How well do first-principles methods describe orpiment (As2S3)?

Pressure slope of the gap
- calculated, r2SCAN+rVV10: -169 meV/GPa
- expt.: -140 meV/GPa (from the optical gap)

Density
- calculated, r2SCAN+D3(BJ): 3.475 g/cm³
- calculated, r2SCAN+rVV10: 3.46 g/cm³
- calculated, r2SCAN+D4: 3.41 g/cm³
- calculated, DFT (r2SCAN): 3.18 g/cm³
- calculated, optB86b-vdW: 3.57 g/cm³
- expt.: 3.4 g/cm³ (orpiment)

Electronic dielectric constant
- calculated, DFT (r2SCAN): 6.88
- calculated, r2SCAN+rVV10 shifted to the HSE06 gap: 7.21
- calculated, r2SCAN+rVV10 and r2SCAN: 6.88
- calculated, r2SCAN and r2SCAN+rVV10: 6.9
- expt.: 7.5

Volume
- calculated, DFT-PBEsol: 22.14 Å³/atom
- calculated, vdW-DF3-opt2: 22.61 Å³/atom
- calculated, HSEsol: 23.6 Å³/atom
- calculated, r2SCAN+D4: 23.96 Å³/atom
- calculated, r2SCAN+rVV10: 23.61 Å³/atom
- calculated, PET-MAD-S 1.6+D3(BJ) (machine-learned potential): 23.68 Å³/atom
- calculated, r2SCAN0: 26.02 Å³/atom
- calculated, revTPSS: 24.14 Å³/atom
- calculated, r2SCAN+D3(BJ)-ATM: 23.93 Å³/atom
- calculated, PBE0: 28.86 Å³/atom
- calculated, vdW-DF-cx: 22 Å³/atom
- calculated, SCAN: 24.9 Å³/atom
- calculated, rVV10: 23.97 Å³/atom
- calculated, hybrid DFT (HSE06): 28.88 Å³/atom
- expt.: 23.38 Å³/atom (diffraction)

Band gap
- calculated, HSE06, on the r2SCAN+rVV10 structure: 2.73 eV
- calculated, GW (G₀W₀@r2SCAN): 2.99 eV
- calculated, GLLB-SC, on the r2SCAN+rVV10 structure: 3.11 eV
- calculated, MS2: 2.52 eV
- calculated, GLLB-SC: 3.11 eV
- calculated, r2SCANh: 2.97 eV
- calculated, GW (G₀W₀@HSE06): 3.00 eV
- calculated, QSGW with the vertex, on the r2SCAN+rVV10 structure: 3.15 eV
- calculated, SCAN: 2.19 eV
- calculated, DFT-PBEsol: 1.46 eV
- calculated, BLYP+D3: 1.85 eV
- calculated, BEEF-vdW: 2.28 eV
- calculated, hybrid DFT (HSE06): 2.72 eV
- calculated, r2SCAN+D3(BJ)-ATM: 2.15 eV
- expt.: 2.6 eV (orpiment, approximate)
- expt.: 2.5 eV (monoclinic)
- expt.: 2.7 eV (monoclinic alpha (orpiment), optical absorption)

Static dielectric constant
- calculated, r2SCAN and r2SCAN+rVV10: 9.43
- expt.: 9.7

Bulk modulus
- calculated, r2SCAN+D4: 19 GPa
- calculated, r2SCAN+rVV10: 21 GPa
- expt.: 13.3 GPa (monoclinic alpha (orpiment), 300 K, high-pressure powder XRD)

Formation energy
- calculated, HSEsol: -0.161 eV/atom
- calculated, r2SCANh: -0.168 eV/atom
- calculated, LAK: -0.187 eV/atom
- calculated, rVV10: -0.25 eV/atom
- calculated, revTPSS: -0.141 eV/atom
- calculated, DFT-PBEsol: -0.137 eV/atom
- calculated, revPBE+D3: -0.151 eV/atom
- calculated, hybrid DFT (HSE06): -0.149 eV/atom
- calculated, PET-OMATPES (a learned potential that was trained on r2SCAN), at its own relaxed structure and not DFT's: -0.155 eV/atom
- calculated, DFT (LDA): -0.145 eV/atom
- calculated, vdW-DF2: -0.177 eV/atom
- calculated, PBE0: -0.156 eV/atom
- calculated, optB86b-vdW: -0.163 eV/atom
- calculated, DFT (r2SCAN): -0.17 eV/atom
- expt.: -83 kJ/mol, or -0.172 eV/atom (formation enthalpy, orpiment, single crystal, 298 K)
- expt.: -92 kJ/mol, or -0.19 eV per atom (formation enthalpy, with the value derived for the crystal, at 298 K, by fluorine combustion calorimetry)
- expt.: -85.8 kJ/mol, or -0.178 eV/atom (formation enthalpy, α, orpiment, 298.15 K)
- expt.: -22.156 kcal/mol, or -0.19216 eV/atom (formation enthalpy, orpiment, 298 K)